Calculated properties

At the GGA-PBEsol level, SrIn<sub>2</sub>P<sub>2</sub> (#166) (remark: doubtful: the gap is so narrow that the bands may be inverted) shows a conduction-band effective mass of 0.05 m_0.
According to HSE, Cs<sub>2</sub>PuBr<sub>5</sub>Cl (#8) has a magnetic moment of 0.44 μB per atom.
At the vdW-DF-C09 level, Sc<sub>2</sub>SiS (#166) shows a near-Fermi-level density of states (DOS, window half-width ≈ 0.2 eV) of 0.322 states/eV per atom and an avg. Fermi velocity v<sub>F</sub> of 4.270 10⁵ m/s.
At the HSE level, GaAl2PAs2 (P3m1) (-1.2% biaxial strain in the (0001) plane) shows a calculated minimum direct band gap of 2.428 eV, a strain energy per atom of 3.740 meV per atom and an average in-plane stress (tensile positive) of -2.276 GPa.
According to PET-OMAD-S (machine-learned potential), HgZn<sub>5</sub>S<sub>4</sub>Te<sub>2</sub> (#146) has a V/N of 22.9 Å^3/atom.
According to DFT-LDA, ordered Al<sub>1.5</sub>Ga<sub>2.5</sub>CO<sub>4</sub> (#1) has a calculated energy gap of 3.11 eV.
According to r²SCAN+D3(BJ), rock-salt CaO (Fm-3m) (+1.6% uniaxial strain along [110]) has a static dielectric constant of 13.9. Experimentally, unstrained CaO (Fm-3m) has a static permittivity of 11.1 (infrared dielectric response).
At the r²SCAN+SOC level, Co3Ni (Pm-3m) shows a calculated energy gap of 0.00 eV.
At the GGA-PBEsol level, TaV<sub>2</sub>SiC<sub>4</sub> (#156) (-1% biaxial strain in the (10-10) plane) shows a near-Fermi-level density of states (DOS, window half-width ≈ 0.2 eV) of 0.604 states/eV per atom, a strain energy per atom of 2.639 meV per atom and an average in-plane stress (tensile positive) of -3.689 GPa.
At the MS2 level, In<sub>2</sub>ZrH<sub>6</sub> (#164) (remark: doubtful) shows a near-Fermi-level density of states (DOS, window half-width ≈ 0.2 eV) of 0.193 states/eV per atom.
At the DFT-LDA level, ordered GeS<sub>0.5</sub>Te<sub>0.5</sub> (#8) (-1% biaxial strain in the (001) plane) shows a V/N of 22.2 Å^3/atom.
At the PET-MAD-S 1.6 (machine-learned potential) level, SrMg2H6 (P-31m) shows a single-crystal elastic constant C44 of 26.18 GPa, a ν<sub>H</sub> of 0.270, a longitudinal sound velocity v<sub>l</sub> (polycrystalline) of 5.811 km s⁻¹, a transverse sound velocity v<sub>t</sub> of the polycrystalline aggregate of 3.262 km s⁻¹ and a Debye temperature derived from elastic moduli of 460.1 K.
According to HSE, Pb<sub>2</sub>HgSeTe<sub>2</sub> (#1) has a calculated energy gap of 1.03 eV.
According to DFT-LDA, beta-silicon nitride (+1.12% shear strain between [0001] and [11-20]) has a calculated energy gap of 4.17 eV. In experiments on unstrained Si3N4 (amorphous), the band gap is 5.0 eV (stoichiometric).
According to HISS, La<sub>2</sub>Rh<sub>4</sub>NiPdB<sub>2</sub> (#139) (+3% uniaxial strain along [001]) (remark: without LO-TO splitting) has a highest-frequency Γ mode without LO–TO splitting of 609 1/cm.
At the MACE-MPA-0 (machine-learned potential) level, LiCa2PO (P4/mmm) shows a bulk modulus K of 63 GPa.